crystal	space group	case	functional	remark	result	observed
Cu3PdO4	Cmmm	-	r2SCAN+U	-	bulk modulus 169 GPa	-
hexagonal Rb₂Si₄O₉	No. 176	(112̄0) surface plane	r²SCAN	may be polar	surface energy 1.46 J/m2	-
rhombohedral Zn₄Ga₅Al₃O₁₆	No. 160	(0001) surface plane	r²SCAN	may be polar	surface energy 1.87 J/m2	-
monoclinic (NO)(PF₆)	No. 7	-	r2SCAN+rVV10	-	shear modulus 9 GPa; Young's modulus 23 GPa	-
Lu3VO7	C2/m	-	HSE06	-	calculated band gap 4.60 eV	-
SrPo4Te3	Pm-3m	-	PBEsol	-	net moment 0.00 μB/atom	-
orthorhombic LaTiO₂N	No. 46	(100) surface plane	r²SCAN	-	surface energy 1.27 J/m2	-
rhombohedral BeGaBO₄	No. 146	temperature: 300	PBEsol	-	lattice thermal conductivity along c at 300 K by the Boltzmann equation in PBEsol 23.94 W/(m K)	-
cubic Co₁₂Pt₁₇	No. 217	-	r²SCAN	-	calculated band gap 0.00 eV	-
tetragonal MgSb₂	No. 98	-	r²SCAN	-	volume 31.3 Å³/atom	-
Ti3Nb2CN4	P-3m1	-	linear response in r2SCAN	-	electron-phonon coupling λ 0.52	-
rhombohedral Sc₈ZrN₆	No. 148	-	r²SCAN	-	plasma energy in r2SCAN 3.22 eV; resistivity at 300 K of a square wire 8 nm wide in r2SCAN 31.7 μΩ cm; phonon-limited resistivity at 77 K by Ziman's formula in r2SCAN 1.19 μΩ cm; Drude lifetime of the electrons at 300 K in r2SCAN 19.5 fs; rise of the phonon-limited resistivity with temperature at 300 K 0.473 % per K; ratio of the highest to the lowest resistivity by direction in r2SCAN 5.85	-
6H-BaRuO₃	No. 194	(112̄2) surface plane	r²SCAN	-	work function 4.25 eV	-
orthorhombic Hf₂SnO₆	No. 60	-	r²SCAN	-	calculated least direct gap 4.37 eV	-
Sn16O31	Fmm2	(001) surface	r²SCAN	may be polar	surface energy 1.23 J/m2	-
RaO	P63/mmc	temperature: 300	r²SCAN	-	lattice thermal conductivity along c at 300 K by the Boltzmann equation in r2SCAN 4.03 W/(m K)	-
orthorhombic Ag₂CdGeS₄	No. 33	-	AMSET without the carriers' screening of phonons (r2SCAN's bands fitted to HSE06's, with spin-orbit coupling)	-	mobility of holes at 900 K by AMSET 2 cm²/(V s); peak power factor with holes at 900 K by AMSET 4.0 μW/(cm K²); Seebeck coefficient with 10¹⁹ holes per cm³ at 900 K by AMSET 536 μV/K; peak figure of merit with holes at 900 K for an assumed lattice 0.32; mobility of holes at 900 K by AMSET along the second-best axis 2 cm²/(V s); rate at which polar phonons scatter holes in the pure crystal at 900 K 437.7 per ps	-
ZrCuSiAs-type LaZnAsO	No. 129	-	r²SCAN	-	volume 19.0 Å³/atom	-
LaPt2O4	I41/a	-	r²SCAN	-	least plasma energy over polarisations 0.60 eV; ratio of the second-greatest to the greatest of the three principal plasma energies 1; share of sunlight that a flat surface absorbs 63 %; transmittance of daylight through a film 10 nm thick 91 %; plasmonic quality −ε1/ε2 at 633 nm 0.00; reflectance at 633 nm 11 %	-
tetragonal Zn₂AsCl	No. 122	-	HSE06	-	calculated band gap 2.29 eV	-
monoclinic CuAlSi₂P₄	No. 7	-	HSE06	-	calculated least direct gap 1.95 eV; density 3.03 g/cm³; energy above competing phases 9 meV/atom	-
tetragonal MnCu₇	No. 139	-	r²SCAN	-	largest atomic moment 3.90 μB; magnetisation 0.52 T; size of the spin polarisation at Fermi level 9 %; lead of parallel spins over the best other order 38 meV per magnetic atom	-
MgZn2-type ScTc₂	-	-	anisotropic Eliashberg theory in PBEsol	-	superconducting temperature by anisotropic Eliashberg theory 20.3 K	superconducting temperature 10.9 K
orthorhombic CuIr₃O₈	No. 65	-	r²SCAN	-	net moment 0.00 μB/atom	-
orthorhombic ZnMnSnN₃	No. 21	-	HSE06	-	calculated band gap 1.55 eV	-
monoclinic LiIn₃GaP₃TeS	No. 3	-	Boltzmann equation in r2SCAN+rVV10	-	share of the lattice thermal conductivity that is tunnelling between modes at 300 K by the Boltzmann equation in r2SCAN 1.02 %; ratio of the lattice thermal conductivity in r2SCAN with dispersion forces at 300 K in the best direction to that in the worst 2.8; lattice thermal conductivity in r2SCAN with dispersion forces at 300 K in the worst direction 3.81 W/(m K); mean width of the phonons, as a share of their frequency, in r2SCAN with dispersion forces at 300 K 0.6 %; mean lattice thermal conductivity at 300 K by the Boltzmann equation in r2SCAN 8.15 W/(m K)	-
trigonal CdGa₄ON₄	No. 156	-	r²SCAN	-	density 6.34 g/cm³; energy above competing phases 42 meV/atom; cohesive energy 4.16 eV/atom	-
orthorhombic NaGa₃(N₃)N₃	No. 31	-	GW (G0W0 from r2SCAN)	-	calculated band gap 3.78 eV	-
FeRhO3	R3c	-	r2SCAN+U	-	bulk modulus 233 GPa	-
tetragonal BaNi₂P₂	No. 139	-	r²SCAN	-	volume 18.4 Å³/atom	-
rhombohedral CH	No. 166	-	rev-vdW-DF2	-	volume 6.5 Å³/atom	-
tetragonal Na₇SBr₂	No. 123	-	r2SCAN+rVV10	-	width of the clear window above the lowest plasmon 2.77 eV; width of the hyperbolic range of photon energy 0.29 eV; chroma C* 50; lightness L* 81; redness a* 2; yellowness b* 50	-